1. Sc6Zn2Cd3Si (Amm2): MACE-MPA-0 (machine-learned potential) GH 28.09 GPa, Hill Young's modulus EH 73.46 GPa, highest phonon frequency at q = 0 for the cell used in the calculation 245.0 cm⁻¹, energy relative to the composition-weighted average of Sc6Zn5Si and Sc6Cd5Si in their Cmmm forms 21.16 meV atom⁻¹, Poisson's ratio (Voigt–Reuss–Hill average) 0.307, longitudinal wave velocity of the polycrystalline aggregate 4.395 km s⁻¹
2. BiGaSnTe (R3m): DFT-r2SCAN electronic density of states near the Fermi level (within about 0.2 eV) 0.056 states/eV per atom
3. Zn3V2O8 (Cmce), Hf substituting for V, 1 in 4: DFT-PBEsol energy of substitution 0.15 eV
4. CaAuAl2 (Cmcm), (001)-oriented surface, 7.0 Å film: DFT-HSE06 computed bandgap 0.00 eV
5. TiV3 (Fm-3m): PBEsol+DMFT maximum PM-phase persistent d-shell moment 0.583 Bohr magnetons, maximum instantaneous local moment of a d shell 2.024 Bohr magnetons
6. titanium(IV) sulfide (R3m), atomically thin sheet, 1 layer: rev-vdW-DF2 computed bandgap 0.74 eV; vs measured: TiS2 (P-3m1): band gap = 1.0 eV (film, 1 layer, ARPES)
7. Nb2Ni9Cu (P4/mmm): mBEEF electronic density of states near the Fermi level (within about 0.4 eV) 0.685 states/eV per atom
8. PdCuZnAl (F-43m), (110)-oriented surface, 8.4 Å film: DFT-PBEsol (remark: doubtful: the k-mesh, or the interpolation on it, may be too coarse) workfunction 4.78 eV
9. Sc4MnCu3 (Pmmm): DFT-r2SCAN electronic density of states near the Fermi level (within about 0.4 eV) 0.832 states/eV per atom, spin polarisation of the electronic states near the Fermi level -17.79 %, largest on-site spin moment 3.826 Bohr magnetons
10. ordered GaP0.75As0.25 (Cmc21), Si-on-As substitution, 1 in 4: GAM computed max. energy gap near EF 1.392 eV, computed energy gap between occupied and unoccupied states 0.000 eV; vs measured: GaP0.75As0.25 (alloy, F-43m): band gap = 2.12 eV (300 K, indirect, single-crystal epitaxial film, optical measurement)
11. MoPd2Au2 (P-3m1), (10-10)-oriented surface, 9.7 Å film: DFT-HSE06 electronic density of states near the Fermi level (within about 0.2 eV) 0.416 states/eV per atom
12. Sc3HfC2Sb2 (P3m1): N12-SX electronic density of states near the Fermi level (within about 0.4 eV) 0.353 states/eV per atom
13. Mg3Sc4Cu (P4/mmm), Cd-on-Mg substitution (13-fold site), 1 in 12: r2SCAN+D3(BJ) electronic density of states near the Fermi level (within about 0.4 eV) 0.873 states/eV per atom
14. Au3In3Sn (R-3), (0001) surface, 11.3 Å film: DFT-r2SCAN electronic density of states near the Fermi level (within about 0.2 eV) 0.431 states/eV per atom
15. CuMn5S8 (I-4m2), Ge substituting for Mn (4-fold site), 1 in 10: DFT-PBEsol energy of substitution 1.06 eV
16. SnGe2SiSe8 (P2), Al substituting for Ge (site 2 of 2), 1 in 8: DFT-PBEsol energy of substitution -0.52 eV
17. U2N2Te (I4/mmm), O-on-N substitution, 1 in 10: DFT-r2SCAN (remark: doubtful: it includes the strain energy of another functional's geometry) energy of substitution -2.64 eV
18. HfSnS2Se2 (C2/m), Br-on-S substitution (next to 3 Sn), 1 in 8: r2SCAN+D3(BJ) a 25.42 Å, unit cell dimension b 3.746 Å, c lattice constant 6.460 Å, average distance from the impurity site to the 3 nearest atoms 2.874 Å, relative change in volume per atom 1.868 %
19. BaCrS2 (P4/nmm), (100)-oriented surface, 4.5 Å film: DFT-PBEsol workfunction 3.35 eV
20. hexagonal gadox (P-3m1), (11-20)-oriented surface, 7.6 Å film: DFT-HSE06 electron affinity 1.57 eV
21. zirconium monotelluride (P4/nmm), atomically thin sheet, 3 layers: DFT-PBEsol workfunction 3.59 eV
22. NbW2Mo (Fm-3m), (110)-oriented surface, 9.0 Å film: SOGGA (remark: doubtful: it includes the strain energy of another functional's geometry) surface energy 3.39 J m⁻²
23. CaSn2O4 (Imma), Na substituting for Ca, 25% Na: DFT-HSE06 (remark: doubtful: a missing or small moment may come from starting with too little spin, or none) computed max. energy gap near EF 2.114 eV, computed energy gap between occupied and unoccupied states 0.000 eV
24. RbInBiH (R3m), neutral Bi vacancy, 32-atom cell, from the pure elements: SevenNet-0 (machine-learned potential) E_form 1.03 eV
25. Cu2AgIn2Sn (P-4m2): DFT-r2SCAN cell volume per atom 20.0 Å³/atom
26. black zinc diphosphide: optB86b-vdW (remark: doubtful: it includes the strain energy of another functional's geometry) formation energy -0.23 eV/atom; vs measured: ZnP2 (phase not stated): formation enthalpy = -24.3 kcal/mol (298 K)
27. V2Ir3Zn (P4/mmm): DFT (LDA) electronic density of states near the Fermi level (within about 0.4 eV) 0.853 states/eV per atom
28. LaZnAs2 (P4/nmm), (100)-oriented surface, 4.1 Å film: rev-vdW-DF2 (remark: doubtful: it includes the strain energy of another functional's geometry) surface energy 0.84 J m⁻²
29. rutile titania (P42/mnm): DD-RSH-CAM computed max. energy gap near EF 4.180 eV, computed energy gap between occupied and unoccupied states 4.180 eV; vs measured: band gap = 3.05 eV (rutile)
30. CsInVCl6 (P312), (11-20)-oriented surface, 13.0 Å film: DFT-PBEsol (remark: not the ground state) largest on-site spin moment 2.388 Bohr magnetons
31. V2IrRh5 (Amm2): DFT-HSE06 transverse elastic wave velocity in the polycrystal 3.518 km s⁻¹, elastic Debye temperature θD 493.6 K
32. SrCuMnTe3 (P21/m), (010)-oriented surface, 8.3 Å film: DFT-r2SCAN electronic density of states near the Fermi level (within about 0.2 eV) 0.318 states/eV per atom, spin polarisation of the electronic states near the Fermi level 96.00 %, largest on-site spin moment 4.242 Bohr magnetons